Simulation summary

HSE06 gives Sr<sub>2</sub>CaF<sub>6</sub> (Immm, #71) a calculated E<sub>g</sub> of 9.07 eV.
r²SCAN gives LiCaAsO4 (Pnma) a volume of 12.9 A^3/atom.
diffusion Monte Carlo on cohesion (with LDA's fixed nodes) predicts that barium disulfide (BaS<sub>2</sub>) (C2/c, #15) has an atomisation energy per atom calculated with diffusion QMC of 4.24 eV atom⁻¹.
r2SCAN+rVV10 predicts that the (3-10) surface of Cd3Zn2TeSe4 (P1) has an E<sub>surf</sub> of 0.47 J m-2.
r²SCAN predicts that half-Heusler PrPdBi has a volume of 26.9 A^3/atom.
r²SCAN predicts that half-Heusler YNiBi (F-43m, #216) has a D<sub>calc</sub> of 8.83 g/cm³, an energy above the convex hull of competing phases of -3 meV atom⁻¹ and a cohesive energy per atom of 4.44 eV atom⁻¹.
In the lab, CdMnTe2 (alloy, F-43m) shows a band gap of 2.2 eV (293 K, optical absorption edge). r2SCANh gives CdMnTe<sub>2</sub> (R3m, #160) a calculated E<sub>g</sub> of 2.31 eV.
r²SCAN predicts that Mn<sub>3</sub>Fe (Immm, #71) has a shear modulus of elasticity of 77 GPa and an E of 180 GPa.